DFT results

compound & space group & method & remark & ΔEf [eV atom⁻¹] & measured \\
\hline
NbRb3Se2Te2 & Fmm2, no. 42 & optB88-vdW & - & -1.04 & - \\
Ce2O3S & Pn-3m, no. 224 & HSE06 hybrid DFT & - & -2.85 & - \\
Ag3Te2 & P-42_1m, no. 113 & r2SCAN meta-GGA & - & -0.07 & - \\
CCsN5O2 & Cc, no. 9 & DFT-LDA & doubtful: it includes the strain energy of another functional's geometry & -0.56 & - \\
CeHg3 & P6_3/mmc, no. 194 & r2SCAN meta-GGA & doubtful & -0.41 & - \\
CoPdAu2Sn4 & C2/m & WC & doubtful: it includes the strain energy of another functional's geometry & -0.19 & - \\
Ni2Se2Y7 & Imm2, no. 44 & HSE06 hybrid DFT & - & -0.90 & - \\
LaP2PdRh & P4/nmm, no. 129 & HSE06 hybrid DFT & doubtful: it includes the strain energy of another functional's geometry & -1.32 & - \\
In2Li3 & R-3m, no. 166 & GGA-PBEsol & - & -0.33 & formation enthalpy -130.5 kJ/mol, or -0.2705 eV/atom (298 K, solution calorimetry in liquid tin) \\
Al7Cu3Ru4 & P4/mmm, no. 123 & DFT-LDA & doubtful: it includes the strain energy of another functional's geometry & -0.52 & - \\
Al2AsIn4P2Sb3 & Pm, no. 6 & r2SCAN meta-GGA & - & -0.31 & - \\
HfSc5Zn6 & Cmmm, no. 65 & GGA-PBEsol & - & -0.35 & - \\